Task: estimate the DFT (PBE) result for rhombohedral SrBiFeMnO$_{6}$ (R3) (ε_[0001] = -3%, uniaxial).
Answer: lattice parameter a 5.598 Å, lattice constant c 13.11 Å, D$_{calc}$ 7.048 g/cm³, mean nearest-neighbor separation 2.045 Å, minimum first-shell distance around Mn 1.917 Å and longest Mn bond length in the first coordination shell 1.960 Å

Task: estimate the DFT (r2SCAN) result for monoclinic ordered Ta$_{0.25}$Nb$_{0.75}$As$_{0.5}$P$_{0.5}$ (Cm) (ε$_{biax}$ = +2% in the (001) plane).
Answer: lattice parameter a 12.34 Å, unit-cell parameter b 3.444 Å, lattice constant c 6.714 Å, D$_{calc}$ 8.155 g/cm³, mean nearest-neighbor separation 2.579 Å and minimum first-shell distance around Ta 2.557 Å

Q: What does DFT (PBE) give for trigonal TiSiC$_{2}$ (P3m1) (ε$_{biax}$ = -2% in the (0001) plane)?
A: The lattice parameter a is 3.184 Å, the lattice constant c is 5.266 Å, the D$_{calc}$ is 3.591 g/cm³, the mean nearest-neighbor separation is 1.918 Å, the minimum first-shell distance around C is 1.892 Å and the longest C bond length in the first coordination shell is 2.121 Å.

Task: estimate the DFT (PBEsol) result for tetragonal Sc$_{6}$InB$_{2}$Sb (P4/mmm).
Answer: lattice parameter a 4.606 Å, lattice constant c 9.198 Å, D$_{calc}$ 4.492 g/cm³ and mean nearest-neighbor separation 2.485 Å

Task: estimate the DFT (r2SCAN) result for HfZrTi4N6 (C2/m) (+1.6% uniaxial strain along [001]).
Answer: lattice parameter a 15.90 Å, unit-cell parameter b 3.073 Å, lattice constant c 5.427 Å, D$_{calc}$ 7.269 g/cm³, mean nearest-neighbor separation 2.160 Å and minimum first-shell distance around Zr 2.245 Å

Q: What does DFT (PBEsol) give for trigonal PbSi$_{5}$C$_{3}$Ge$_{3}$ (P3m1) (ε_[1$\bar{1}$00] = +2.25%, uniaxial)?
A: The lattice parameter a is 3.648 Å, the lattice constant c is 17.96 Å, the D$_{calc}$ is 4.899 g/cm³, the mean nearest-neighbor separation is 2.087 Å, the minimum first-shell distance around Si is 1.871 Å and the longest Si bond length in the first coordination shell is 2.377 Å.

As measured, In2Si2O7 (C2/m) has a = 6.626, b = 8.604, c = 4.707 Å (single crystal, 300 K, single-crystal X-ray diffraction, on the paper's own axes). As measured, unstrained In2Si2O7 (C2/m) has a density of 5112 kg/m³.
Q: What does DFT (PBEsol) give for thortveitite-type In$_{2}$Si$_{2}$O$_{7}$ (ε$_{biax}$ = -2% in the (001) plane)?
A: The lattice parameter a is 6.501 Å, the unit-cell parameter b is 8.486 Å, the lattice constant c is 4.821 Å, the D$_{calc}$ is 5.074 g/cm³, the mean nearest-neighbor separation is 1.719 Å and the minimum first-shell distance around Si is 1.614 Å.

Task: estimate the DFT (PBEsol) result for cubic TiNbCl$_{6}$ (Fm$\bar{3}$m).
Answer: lattice parameter a 9.522 Å, D$_{calc}$ 2.719 g/cm³, mean nearest-neighbor separation 2.370 Å, minimum first-shell distance around Cl 2.367 Å and longest Cl bond length in the first coordination shell 2.394 Å